Computed values

aragonite CaCO3 (Pnma)
functional: r2SCAN
low-frequency dielectric constant: 9.1
experiment: static permittivity = 8.67 (aragonite, at 1 MHz)

HgTe (F-43m)
functional: optB88-vdW
remark: without LO-TO splitting
ω_max(Γ): 100 1/cm
experiment: HgTe (zinc blende, F-43m): highest zone-centre phonon = 116 cm⁻¹ (film, 1.5 K, resonant Raman scattering)

Nb2CAs MAX phase
functional: optB88-vdW
incompressibility: 205 GPa
experiment: bulk modulus = 224 GPa (MAX phase)

orthorhombic perovskite strontium hafnate (Pnma, #62)
functional: PBEsol
calculated minimum direct energy gap: 4.16 eV
experiment: SrHfO3 (Pnma): band gap = 6.1 eV (film, spectroscopic ellipsometry)

rock-salt chromium nitride
functional: r²SCAN+D4
shear modulus (isotropic average): 197 GPa
polycrystalline elastic modulus E: 477 GPa
isotropic Poisson's ratio: 0.208
elastic constant C11: 625 GPa
elastic constant C12: 96.4 GPa
elastic constant C13: 96.4 GPa
experiment: Young's modulus = 400 GPa (298 K); CrN (Fm-3m): Poisson's ratio = 0.22 (film), C11 = 540 GPa (film, X-ray diffraction strain analysis of a polycrystalline coating)

rhombohedral zinc germanate
functional: vdW-DF2
average volume per atom: 14.5 Å3/atom
experiment: volume = 13.41 Å³/atom (diffraction)

wurtzite copper hydride
functional: BEEF-vdW
average volume per atom: 8.4 Å3/atom
experiment: volume = 8.36 Å³/atom (diffraction)

rock-salt barium telluride
functional: PBEsol
ΔHf: -1.79 eV per atom
experiment: formation enthalpy = -64.4 kcal/mol, or -1.4 eV/atom (298 K)

Pb2(VO)3(SeO3)5 (Pnma)
functional: PBE
spin moment per V atom: 0.66 μ_B

cubic perovskite barium stannate
functional: vdW-DF2
longitudinal sound speed: 5.87 km s⁻¹
transverse acoustic velocity: 3.53 km s⁻¹
ΘD: 467 K
experiment: longitudinal speed of sound = 6.37 km/s (at 95% of full density, at room temperature, by ultrasonic pulse-echo, on a polycrystal), transverse speed of sound = 3.814 km/s (polycrystal, 95% dense, ultrasonic pulse-echo), Debye temperature = 497 K (single crystal, calorimetric, flux-grown, undoped)

portlandite (slaked lime)
functional: HSE06+D3
remark: the highest of several in any direction
long-wavelength LO phonon frequency ωLO: 3887 1/cm

monoclinic lanthanum niobate
functional: HSE06+D3
calculated minimum direct energy gap: 5.49 eV
experiment: band gap = 4.35 eV (monoclinic fergusonite, powder, UV-vis diffuse reflectance)